Computed values

Task: estimate the PBEsol result for SnGeS2 (Pm).
Answer: bulk modulus B 45 GPa

Q: What does PET-OMat-S (machine-learned potential) give for monoclinic Pt2Pd4Ge2Si (Pm, monoclinic)?
A: The bulk modulus B is 163 GPa.

Task: estimate the PBEsol+D3 result for tetragonal Rb4HCl3 (P4/mmm, tetragonal).
Answer: bulk modulus B 16 GPa

Task: estimate the PBE result for wurtzite InBi.
Answer: bulk modulus B 30 GPa

Task: estimate the SevenNet-0 (machine-learned potential) result for monoclinic Hf2NbTiSi4 (Pm, monoclinic).
Answer: bulk modulus B 156 GPa

Task: estimate the MACE-MPA-0 (machine-learned potential) result for WSeO6 (Fm-3m).
Answer: bulk modulus B 176 GPa

Task: estimate the PET-OMat-S (machine-learned potential) result for Mn2CoPd (P4/mmm).
Answer: bulk modulus B 152 GPa

Task: estimate the SevenNet-l3i5+D3(BJ) (machine-learned potential) result for rhombohedral Cd2AsI (R3m, rhombohedral) (using the Cd2AsBr cell parameters).
Answer: bulk modulus B 38 GPa

Q: What does MACE-MPA-0 (machine-learned potential) give for rhombohedral YLaAl2O6 (R3, rhombohedral)?
A: The bulk modulus B is 153 GPa.

Q: What does PET-OMat-S (machine-learned potential) give for monoclinic YScN2 (C2/m, monoclinic)?
A: The bulk modulus B is 167 GPa.

Task: estimate the PET-OMAD-S (machine-learned potential) result for cubic BaWO3 (Pm-3m, cubic).
Answer: bulk modulus B 203 GPa

Task: estimate the PET-OMat-S (machine-learned potential) result for ThPd4Al8 (I4/mmm) (on the lattice of ThCu4Al8).
Answer: bulk modulus B 158 GPa

Task: estimate the PBEsol result for NbN (Fm-3m) (on the lattice of ZrN).
Answer: bulk modulus B 191 GPa
Experimentally, unstrained NbN (Fm-3m) has a bulk modulus of 292 GPa (single crystal, from measured single-crystal elastic constants).

Task: estimate the PET-OMat-S (machine-learned potential) result for Ge3Si3N8 (C2).
Answer: bulk modulus B 216 GPa

Task: estimate the PBEsol result for hexagonal YHf2Zr (P-6m2, hexagonal).
Answer: bulk modulus B 86 GPa

Task: estimate the LDA result for orthorhombic CsNa4 (Immm, orthorhombic).
Answer: bulk modulus B 6 GPa

Task: estimate the CHGNet 0.3.0 (machine-learned potential) result for rock-salt SnSe (Fm-3m, cubic).
Answer: bulk modulus B 46 GPa
In experiments on SnSe (GeS-type orthorhombic (Phase I), Pnma), the bulk modulus is 39.8 GPa (powder, 300 K, EOS fit to synchrotron XRD P-V data).

Task: estimate the PBEsol result for orthorhombic CaCdAsI (Pmm2, orthorhombic).
Answer: bulk modulus B 24 GPa

Q: What does PET-MAD-S 1.6 (machine-learned potential) give for ZnGeN2 (R3m)?
A: The bulk modulus B is 159 GPa.

Task: estimate the r2SCAN result for tetragonal KLaZr2O6 (P4/mmm, tetragonal).
Answer: bulk modulus B 169 GPa

Task: estimate the PBEsol result for hexagonal LaLi2Al3 (P6/mmm, hexagonal).
Answer: bulk modulus B 57 GPa

Q: What does SevenNet-0 (machine-learned potential) give for tetragonal TaCo2Al (P4/mmm, tetragonal)?
A: The bulk modulus B is 186 GPa.

Q: What does r2SCAN give for tetragonal PbSrSn2O6 (P4/mmm, tetragonal)?
A: The bulk modulus B is 169 GPa.

Task: estimate the r2SCAN result for orthorhombic TaW (Cmmm, orthorhombic).
Answer: bulk modulus B 255 GPa

Task: estimate the MACE-MPA-0 (machine-learned potential) result for wurtzite CdSe (P63mc).
Answer: bulk modulus B 39 GPa
As measured, it has a bulk modulus of 53 GPa.

Task: estimate the SevenNet-0 (machine-learned potential) result for monoclinic SrAgFeO3 (P2/m, monoclinic).
Answer: bulk modulus B 63 GPa

Q: What does PBEsol give for PtSi (Pmmn) (on the lattice of NiSi)?
A: The bulk modulus B is 571 GPa.

Q: What does SevenNet-l3i5 (machine-learned potential) give for Sn2Ge3Si3 (P3m1)?
A: The bulk modulus B is 58 GPa.

Task: estimate the SevenNet-l3i5 (machine-learned potential) result for BaSr2Hf3O9 (P4/mmm).
Answer: bulk modulus B 162 GPa

Q: What does PBE give for trigonal SnSi5C6 (P3m1, trigonal)?
A: The bulk modulus B is 192 GPa.

Q: What does LDA give for tetragonal Sn3CGe2 (I-4m2, tetragonal)?
A: The bulk modulus B is 70 GPa.

Task: estimate the SevenNet-l3i5 (machine-learned potential) result for monoclinic Mg2Cd3Co3O8 (Pm, monoclinic) (remark: not the ground state).
Answer: bulk modulus B 97 GPa